Crystal & Space group & Theory & Result & experiment \\
\hline
Tl$_3$AsSe$_3$ (thallium arsenic selenide) & R3m, #160 & r2SCAN+D3 & isotropic shear modulus 7.19 GPa; Young's modulus of a randomly oriented polycrystal 19.5 GPa; isotropic Poisson ratio ν 0.356; elastic constant C$_{11}$ 31.2 GPa; elastic constant C$_{12}$ 16.4 GPa; elastic constant C$_{13}$ 19.1 GPa & C11 = 33.9 GPa (acoustic velocity) \\
Ba$_3$ZnSb$_2$O$_9$ & P6$_3$/mmc, #194 & HSE06+D3 & atomic volume 13.9 Å^3/atom & volume = 14.29 Å³/atom (diffraction) \\